{"compound": "demicheleite-(Cl) (BiSCl)", "system": "neutral Bi_i, 24-site supercell, all Δμ = 0 relative to the elemental phases", "method": "MACE-MPA-0+D3(BJ) (machine-learned potential)", "remark": "doubtful: it relaxed to a cell whose proportions differ from the given one's by over 8%", "E_f [eV]": 1.11}
{"compound": "RuW3", "space_group": "Pm-3n", "system": "Nb_W, substitution level 1/24", "method": "r2SCAN+SOC", "energy of substitution [eV]": -0.52}
{"compound": "Bi2Te3-type In2Te3", "method": "BEEF-vdW", "electronic density of states near the Fermi level (within about 0.4 eV) [states/eV per atom]": 0.389}
{"compound": "Mg8Bi", "space_group": "I4/mmm", "system": "(101) surface, 12.1 Å film", "method": "MS-PBEl", "remark": "doubtful: it includes the strain energy of another functional's geometry", "surface energy σ [J m-2]": 0.68}
{"compound": "SrIr2In2", "space_group": "I4/mmm", "system": "(100) surface, 4.5 Å film", "method": "r2SCAN+SOC", "vacuum work function [eV]": 3.75}
{"compound": "In2ZnNiRh4", "space_group": "P4/mmm", "system": "Hg_Zn, substitution level 1/4", "method": "BEEF-vdW", "remark": "doubtful: it includes the strain energy of another functional's geometry", "energy of substitution [eV]": 1.51}
{"compound": "Al5Ru6Nb", "space_group": "Immm", "method": "r2SCAN", "electronic density of states near the Fermi level (within about 0.4 eV) [states/eV per atom]": 0.628}
{"compound": "Ti3Hf4N7", "space_group": "R3m", "system": "O_N (site 7 of 7), 14.3% O-doped", "method": "HSE03", "electronic density of states near the Fermi level (within about 0.4 eV) [states/eV per atom]": 0.340}
{"compound": "NaO(010) slab", "space_group": "Immm", "system": "19.4 Å thick", "method": "HISS", "calculated lowest direct bandgap [eV]": 3.849}
{"compound": "Zr2CuZn6", "system": "(0001) film, about 11 Å thick (on the ordered crystal's own axes), with Ag for the outermost Zn", "method": "HSE06", "vacuum work function [eV]": 4.29}
{"compound": "NbCs2OCl5", "space_group": "I4mm", "system": "Br_Cl (site 1 of 2), substitution level 1/20", "method": "r2SCAN+rVV10", "energy of substitution [eV]": 0.42}
{"compound": "Pt2BiTe3", "space_group": "P-3m1", "system": "neutral Te vacancy, 36-atom cell", "method": "r2SCAN", "average outward relaxation of the first-neighbor shell around the defect [Å]": 0.091, "maximum atomic displacement in the host lattice [Å]": 0.173}
{"compound": "SrNiF4", "space_group": "Cmc21", "system": "(010) surface, 14.3 Å film", "method": "HSE06", "remark": "not the ground state", "largest atomic spin magnetic moment [μ_B]": 1.798}
{"compound": "CaAg4ZnGa2", "space_group": "R-3m", "system": "(10-10) surface, 3.9 Å film", "method": "PBEsol", "electronic density of states near the Fermi level (within about 0.2 eV) [states/eV per atom]": 0.398}
{"compound": "GaFeZr4", "space_group": "P4/mcc", "system": "neutral v_Zr, supercell size: 24 atoms", "method": "r2SCAN+rVV10", "electronic density of states near the Fermi level (within about 0.4 eV) [states/eV per atom]": 1.078}
{"compound": "TiNa2O3(001) slab", "space_group": "C2/c", "system": "10.0 Å thick", "method": "PBEsol", "calculated lowest direct bandgap [eV]": 3.371}
{"compound": "PuP", "space_group": "Fm-3m", "method": "r2SCAN", "volume per atom [Å³/atom]": 23.5, "measured": "volume 22.71 Å³/atom (diffraction)"}
{"compound": "TaGaO4", "space_group": "Pbcn", "method": "PBEsol", "remark": "without LO-TO splitting", "ω_max(Γ) [cm-1]": 834}
{"compound": "WZrO4(110) slab", "space_group": "I41/amd", "system": "7.0 Å thick", "method": "PET-OMAD-S (machine-learned potential)", "surface energy σ [J m-2]": 1.38}
{"compound": "AlRuCoNb2", "space_group": "C2/c", "method": "PET-OMat-S (machine-learned potential)", "K0 [GPa]": 186}
{"compound": "ordered Sn0.25Ge0.75Se0.75Te0.25", "space_group": "Cm", "method": "PBEsol", "volume per atom [Å³/atom]": 24.1}
{"compound": "ordered Si0.5Ge0.25Sn0.25", "space_group": "R-3m", "system": "Co_Si (next to 3 Ge and 1 Sn), substitution level 1/16", "method": "MS-B86bl", "electronic density of states near the Fermi level (within about 0.4 eV) [states/eV per atom]": 0.153}
{"compound": "CdSrSbBr", "space_group": "R-3m", "system": "neutral H_i, supercell size: 32 atoms", "method": "r2SCAN+D3(BJ)", "calculated widest DOS gap near the Fermi level EF [eV]": 0.455, "calculated energy gap between occupied and unoccupied states [eV]": 0.455}
{"compound": "Ir4Co4RhTi3", "space_group": "P2/m", "method": "PBEsol", "remark": "doubtful: two programs disagree under PBEsol", "volume per atom [Å³/atom]": 12.7}